Calculated properties

Task: estimate the HSE06 result for P1 S3 V1 (#58).
Answer: theoretical Eg (direct) 2.41 eV

Task: estimate the r²SCAN+rVV10 result for F8 In1 Ta1 (#2).
Answer: ΔHf -3.21 eV atom⁻¹

Task: estimate the r2SCAN result for PdNbO4 (P21/c) (no spin).
Answer: atomic volume 11.7 Å³ per atom

Q: What does r2SCAN give for Mo2 Si1 Zr2 (#12)?
A: The ΔHf is -0.42 eV atom⁻¹.

Task: estimate the r²SCAN+rVV10 result for Cd1 Te1 (#181).
Answer: atomic volume 30.8 Å³ per atom
Experimentally, Cd1 Te1 (F-43m) has a volume of 34.01 Å³/atom (diffraction).

Q: What does r²SCAN+rVV10 give for MgSb2S4 (Pbam)?
A: The volumetric mass density is 3.51 g/cc, the ΔE vs. competing phases is 61 meV atom⁻¹ and the cohesive energy of the solid is 3.47 eV atom⁻¹.

Q: What does the learned potential PET-MAD, at its own relaxed structure and not DFT's give for O5 Ta2 Zn5 (#1)?
A: The V0 (MLIP-relaxed structure) is 14.41 Å³ per atom, the E_f (MLIP energies, MLIP-relaxed geometries) is -1.669 eV atom⁻¹ and the MLIP energy above competing phases (MLIP-relaxed structures) is 135 meV atom⁻¹.

Task: estimate the r²SCAN+U result for CuNi9O10 (P-1).
Answer: largest atomic magnetic moment 1.66 μB and net magnetization 0.06 T